{"formula": "Rh2CaB2N", "sg": "I4/mmm", "xc": "r²SCAN", "ΔHf [eV atom⁻¹]": -0.89}
{"formula": "BiLiTe2", "sg": "R-3m", "xc": "r²SCAN+D4", "crystallographic density Dx [g/cm³]": 6.65, "E_compound − E_competing phases [meV per atom]": 10}
{"formula": "MgLi2GeO4", "sg": "P2/c", "xc": "r²SCAN", "ΔHf [eV atom⁻¹]": -2.33}
{"formula": "BiLiSe2", "sg": "Fd-3m", "xc": "r²SCAN+rVV10", "total magnetic moment per atom [Bohr magnetons per atom]": 0.00}
{"formula": "K3Na3NO2Br5", "sg": "Cm", "xc": "r²SCAN", "ΔHf [eV atom⁻¹]": -1.60}
{"formula": "Cd2Rh", "sg": "P4/mmm", "xc": "GGA-PBEsol", "ρ(300 K) [μΩ cm]": 5.5}
{"formula": "BeTe", "sg": "F-43m", "experiment": "electronic permittivity 6.9", "xc": "r²SCAN", "electronic dielectric constant": 6.90}
{"formula": "HfHg3Cl6", "sg": "R-3", "xc": "HSE06+D3", "theoretical minimum direct band gap [eV]": 3.29, "crystallographic density Dx [g/cm³]": 5.92}
{"formula": "Cr4Ag3Rb5O16", "sg": "P-3m1", "xc": "HSE", "theoretical minimum direct band gap [eV]": 3.67}
{"formula": "Na2PdS2", "sg": "Cmc21", "xc": "r²SCAN", "total magnetic moment per atom [Bohr magnetons per atom]": 0.00}
{"formula": "Os2O5Cl2", "sg": "I4/mmm", "xc": "r²SCAN", "total magnetic moment per atom [Bohr magnetons per atom]": 0.04}
{"formula": "Nb6RhIn", "sg": "Pm-3", "xc": "r²SCAN", "ΔHf [eV atom⁻¹]": -0.17}
{"formula": "MgNa2GeO4", "sg": "C2221", "xc": "r²SCAN", "ΔHf [eV atom⁻¹]": -2.20}
{"formula": "RbH3ClF3", "sg": "R3", "xc": "r²SCAN", "total magnetic moment per atom [Bohr magnetons per atom]": 0.00}
{"formula": "ZrSc2N3", "sg": "P-3m1", "xc": "r²SCAN", "volume [Å^3/atom]": 11.6}
{"formula": "Cs4Te2Se3S", "sg": "P1", "xc": "r²SCAN+rVV10", "ΔHf [eV atom⁻¹]": -1.04}